When Al4P3Sb (space group I-42m) is calculated with r2SCAN, the density is 2.983 g/cm³, the mean distance to the nearest neighbour is 2.409 Å, the lattice constant a is 5.648 Å, the lattice constant c is 11.26 Å and the mean distance from the Al site to its 4 nearest neighbours is 2.447 Å. When MgNa$_{2}$SiTe$_{4}$ (space group I$\bar{4}$, no. 82) is calculated with PBEsol, the density is 3.839 g/cm³, the mean distance to the nearest neighbour is 2.713 Å, the lattice constant a is 7.430 Å, the lattice constant c is 9.540 Å and the mean distance from the Na site to its 4 nearest neighbours is 3.188 Å. When MgY2Se4 (space group R-3m) is calculated with r²SCAN+D3(BJ), the density is 4.108 g/cm³, the mean distance to the nearest neighbour is 2.693 Å, the lattice constant a is 4.540 Å, the lattice constant c is 35.19 Å and the mean distance from the Y site to its 4 nearest neighbours is 2.703 Å. We ran r2SCAN on Pb3Si2C3 (space group Fmm2) and found that its density is 7.517 g/cm³, its mean distance to the nearest neighbour is 2.088 Å, its lattice constant a is 6.236 Å, its lattice constant b is 7.590 Å, its lattice constant c is 13.33 Å and its mean distance from the Pb site to its 4 nearest neighbours is 2.820 Å. When LuNi4Ga (space group F-43m) is calculated with r2SCAN, the density is 10.16 g/cm³, the mean distance to the nearest neighbour is 2.525 Å, the lattice constant a is 6.792 Å and the mean distance from the Ga site to its 16 nearest neighbours is 2.846 Å. We ran r²SCAN+rVV10 on r-BS and found that its density is 2.604 g/cm³, its mean distance to the nearest neighbour is 1.823 Å, its lattice constant a is 3.048 Å, its lattice constant c is 20.38 Å and its shortest distance from B to another atom is 1.698 Å. Measurements on it find a = 3.059, c = 20.371 Å (rhombohedral r-BS, hexagonal setting, powder X-ray diffraction). When GaHg$_{2}$AgTe$_{4}$ (space group I$\bar{4}$2m, no. 121) is calculated with r2SCAN, the density is 6.841 g/cm³, the mean distance to the nearest neighbour is 2.714 Å, the lattice constant a is 6.462 Å, the lattice constant c is 12.66 Å and the mean distance from the Hg site to its 4 nearest neighbours is 2.840 Å. We ran r2SCAN on ordered Na$_{0.5}$K$_{0.5}$In$_{0.5}$Ga$_{0.5}$F$_{3}$ (space group F$\bar{4}$3m, no. 216) and found that its density is 4.175 g/cm³, its mean distance to the nearest neighbour is 2.144 Å, its lattice constant a is 8.309 Å, its mean distance from In to its 12 nearest neighbours is 2.943 Å and its mean distance from K to its 12 nearest neighbours is 2.943 Å.